First-principles data

Calculations on BiAcBa2O6 (Fm-3m) with HSE06 hybrid DFT yield a V/N of 17.9 A^3/atom.
Calculations on CuPr2RbSe4 (Cmcm) with DFT (PBE) yield a V/N of 29.2 A^3/atom.
Calculations on barium zirconate (BaZrO3) (P6_3/mmc) with r2SCAN meta-GGA yield a V/N of 15.9 A^3/atom. Experimentally, BaZrO3 (Pm-3m) has a volume of 14.73 Å³/atom (diffraction).
Calculations on Fe5F12 (C2/m) with DFT (PBE) yield a V/N of 13.4 A^3/atom.
Calculations on GaNbSi (C2/c) with r2SCAN meta-GGA yield a V/N of 15.5 A^3/atom.
Calculations on RhThAs (Pnma) with DFT (PBE) yield a V/N of 21.0 A^3/atom.
Calculations on Rh3LaGe2 (P6/mmm) with r2SCAN meta-GGA yield a V/N of 17.5 A^3/atom.
With r2SCAN meta-GGA, we obtain for Fe3CeSi2 (P6/mmm) (without spin polarization) a V/N of 13.8 A^3/atom.
With r2SCAN+rVV10, we obtain for CoAuSe2Br4 (C2/c) a V/N of 25.9 A^3/atom.
With r2SCAN+U, we obtain for GaMn2CsO6 (Cmcm) a V/N of 15.5 A^3/atom.
Calculations on Zr2Sc2As3S (P4/mmm) with r2SCAN meta-GGA yield a V/N of 19.8 A^3/atom.
With r2SCAN meta-GGA, we obtain for CoSn2 (I4/mcm) a V/N of 18.1 A^3/atom. In the lab, it shows a volume of 18.42 Å³/atom (diffraction).
Calculations on AgFeCl6 (P-1) with r2SCAN+U+rVV10 yield a V/N of 24.1 A^3/atom.
With r2SCAN+rVV10, we obtain for ScAgSe2 (P2_12_12_1) a V/N of 21.9 A^3/atom.
Calculations on CuLuBaSeS2 (Cmcm) with HSE06 hybrid DFT yield a V/N of 23.9 A^3/atom.
With r2SCAN meta-GGA, we obtain for RhNb (P4/mmm) a V/N of 15.6 A^3/atom. Measurements on it find a volume of 15.38 Å³/atom (diffraction).